Computed values

At the hybrid DFT (HSE06) level, substitutional Sb on the Se site (next to 1 Cu) in CsLa2CuSe4 (space group Cmcm) (site fraction 1/16) (remark: doubtful) shows a computed largest energy gap near the Fermi level of 0.712 eV. At the hybrid DFT (HSE06) level, Zn substituting for Ga (site 1 of 2) in InGa2Sb3 (space group Cc) (1 in 12) shows a computed largest energy gap near the Fermi level of 0.501 eV and a computed energy of the lowest unoccupied state relative to the highest occupied state of 0.000 eV. According to r²SCANh, substitutional Cr on the Si site in Si2CN4 (space group Pc) (site fraction 1/8) has a computed largest energy gap near the Fermi level of 2.656 eV, a computed energy of the lowest unoccupied state relative to the highest occupied state of 2.656 eV, a net μ_spin per cell of 2 Bohr magnetons and a max. atomic spin moment m_s of 1.903 Bohr magnetons. At the DFT (r2SCAN) level, substitutional P on the O site (next to 2 Hf, 1 Mg and 1 Zn) in MgZnHfO4 (space group Imma) (site fraction 1/16) shows a computed largest energy gap near the Fermi level of 0.929 eV and a computed energy of the lowest unoccupied state relative to the highest occupied state of 0.622 eV. At the DFT (LDA) level, substitutional Sn on the Sc site (site 3 of 3) in Sc2Se3 (space group R-3) (site fraction 1/16) (remark: doubtful) shows a computed largest energy gap near the Fermi level of 0.545 eV. When undoped Sc2Se3 (Fddd) is measured, the band gap is 2.13 eV. At the DFT (r2SCAN) level, substitutional In on the Nb site in double perovskite Sr2AlNbO6 (site fraction 1/4) shows a computed largest energy gap near the Fermi level of 3.270 eV and a computed energy of the lowest unoccupied state relative to the highest occupied state of 0.000 eV. According to GW (G0W0@r²SCAN), substitutional In on the Sr site in Sr4GeS5 (space group I4) (site fraction 1/16) (remark: doubtful: the cells may differ in a second way, such as a distortion that only some of them made, so their differences needn't come from the stated change) has a computed largest energy gap near the Fermi level of 1.309 eV and a computed energy of the lowest unoccupied state relative to the highest occupied state of 1.309 eV. According to DD-r²SCANH, a neutral vacancy on the O sublattice in SrNiTeO6 (space group P312) (27 atoms/cell) has a computed largest energy gap near the Fermi level of 3.193 eV, a computed energy of the lowest unoccupied state relative to the highest occupied state of 3.193 eV, a net μ_spin per cell of 2 Bohr magnetons and a max. atomic spin moment m_s of 0.968 Bohr magnetons. According to DFT (r2SCAN), Ga substituting for Hg in MgHg2S3 (space group Imm2) (1 in 10) has a computed largest energy gap near the Fermi level of 1.041 eV and a computed energy of the lowest unoccupied state relative to the highest occupied state of 0.000 eV. According to GW (G0W0@r²SCAN), substitutional I on the Cl site (site 2 of 3) in Cs5Nb2S4Cl9 (space group Immm) (site fraction 1/18) has a computed largest energy gap near the Fermi level of 3.677 eV and a computed energy of the lowest unoccupied state relative to the highest occupied state of 3.677 eV. According to PBE0, a neutral vacancy on the O sublattice (site 1 of 3) in KNaGeO3 (space group Pna2_1) (48 atoms/cell) has a computed largest energy gap near the Fermi level of 5.016 eV and a computed energy of the lowest unoccupied state relative to the highest occupied state of 5.016 eV. According to DD-r²SCANH, the neutral Se self-interstitial in Be2Zn3SSe4 (space group I-4m2) (50 atoms/cell) has a computed largest energy gap near the Fermi level of 3.363 eV and a computed energy of the lowest unoccupied state relative to the highest occupied state of 3.363 eV. According to hybrid DFT (HSE06), chalcopyrite CuAlTe2 has a computed largest energy gap near the Fermi level of 2.179 eV and a computed energy of the lowest unoccupied state relative to the highest occupied state of 2.179 eV. When it is measured, the band gap is 2.06 eV. At the HSE06+D3(BJ) level, neutral interstitial H in CrI3 (space group P-31m) (24 atoms/cell) shows a computed largest energy gap near the Fermi level of 0.975 eV, a computed energy of the lowest unoccupied state relative to the highest occupied state of 0.000 eV, a net μ_spin per cell of 19 Bohr magnetons and a max. atomic spin moment m_s of 3.401 Bohr magnetons. When undoped CrI3 (C2/m) is measured, the optical gap is 1.14 eV (single crystal, 300 K, transmittance and reflectance). At the hybrid DFT (HSE06) level, Cs2PtCl2Br2 (space group Pmm2) shows a computed largest energy gap near the Fermi level of 3.377 eV and a computed energy of the lowest unoccupied state relative to the highest occupied state of 3.377 eV. At the r²SCAN+D3(BJ)-ATM level, a neutral Ga vacancy (site 2 of 3) in Ga2AlP3 (space group P-4m2) (48-atom cell) shows a computed largest energy gap near the Fermi level of 1.547 eV and a computed energy of the lowest unoccupied state relative to the highest occupied state of 0.000 eV. According to TASK, ThNAt (space group P4/nmm) has a computed largest energy gap near the Fermi level of 3.568 eV and a computed energy of the lowest unoccupied state relative to the highest occupied state of 3.568 eV. At the PBE0 level, a neutral I vacancy in TlMnAsI6 (space group P312) (27-atom cell) shows a computed largest energy gap near the Fermi level of 2.284 eV, a computed energy of the lowest unoccupied state relative to the highest occupied state of 2.284 eV, a net μ_spin per cell of 16 Bohr magnetons and a max. atomic spin moment m_s of 4.542 Bohr magnetons. At the ωB97X level, 3R-AgAlO2 shows a computed largest energy gap near the Fermi level of 7.934 eV and a computed energy of the lowest unoccupied state relative to the highest occupied state of 7.934 eV. When AgAlO2 (R-3m) is measured, the optical gap is 3.6 eV (powder, diffuse reflectance). At the DFT (r2SCAN) level, the neutral Co self-interstitial in CaCoF5 (space group C2/c) (28 atoms/cell) (remark: not the ground state) shows a computed largest energy gap near the Fermi level of 0.576 eV and a computed energy of the lowest unoccupied state relative to the highest occupied state of 0.019 eV. At the DFT (PBEsol) level, Sn substituting for Sb in Sr2ScSbO6 (space group C2/m) (1 in 4) shows a computed largest energy gap near the Fermi level of 3.738 eV and a computed energy of the lowest unoccupied state relative to the highest occupied state of 0.000 eV. At the r²SCAN+D3(BJ) level, NbGa5Se9 (space group P1) (dopants on mutually distant sites) shows a computed largest energy gap near the Fermi level of 0.802 eV and a computed energy of the lowest unoccupied state relative to the highest occupied state of 0.802 eV. According to HSE06+D3(BJ), Mo4S2Se5Te (space group Pm) has a computed largest energy gap near the Fermi level of 1.172 eV and a computed energy of the lowest unoccupied state relative to the highest occupied state of 1.172 eV. According to hybrid DFT (HSE06), Pb7S2Se5 (space group C2/m) has a computed largest energy gap near the Fermi level of 0.804 eV and a computed energy of the lowest unoccupied state relative to the highest occupied state of 0.804 eV. At the DD-r²SCANH level, a neutral Se antisite on the S site (site 3 of 5) in ordered GaSe0.375S0.625 (space group P3m1) (48 atoms/cell) shows a computed largest energy gap near the Fermi level of 2.627 eV and a computed energy of the lowest unoccupied state relative to the highest occupied state of 2.627 eV. According to DFT (PBEsol), substitutional N on the O site (site 2 of 4) in MgZrTa2O8 (space group P2) (site fraction 1/16) (remark: doubtful) has a computed largest energy gap near the Fermi level of 2.682 eV. According to DFT (r2SCAN), Mg3Pb4Se7 (space group C2/m) has a computed largest energy gap near the Fermi level of 1.100 eV and a computed energy of the lowest unoccupied state relative to the highest occupied state of 1.100 eV. According to DFT (r2SCAN), a neutral Mg vacancy in MgCrGaS4 (space group Imma) (28-atom cell) has a computed largest energy gap near the Fermi level of 0.708 eV and a computed energy of the lowest unoccupied state relative to the highest occupied state of 0.000 eV. At the DD-RSH-CAM level, Na substituting for Ag (site 1 of 2) in Rb2Ag2GeS4 (space group C2/c) (1 in 8) shows a computed largest energy gap near the Fermi level of 4.000 eV and a computed energy of the lowest unoccupied state relative to the highest occupied state of 4.000 eV. According to hybrid DFT (HSE06), N substituting for O (2-fold site) in MnSeO4 (space group Pnma) (3.12% N) (remark: not the ground state) has a computed largest energy gap near the Fermi level of 2.036 eV, a computed energy of the lowest unoccupied state relative to the highest occupied state of 2.036 eV, a net μ_spin per cell of 39 Bohr magnetons and a max. atomic spin moment m_s of 4.413 Bohr magnetons. According to DFT (r2SCAN), AlIn8As9 (space group Cm) (middle pair) has a computed largest energy gap near the Fermi level of 0.386 eV and a computed energy of the lowest unoccupied state relative to the highest occupied state of 0.386 eV. According to r²SCAN+rVV10, TlBr (space group Cmcm) has a computed largest energy gap near the Fermi level of 2.376 eV and a computed energy of the lowest unoccupied state relative to the highest occupied state of 2.376 eV. As measured, TlBr (cubic, Pm-3m) has a band gap of 2.64 eV (4.2 K).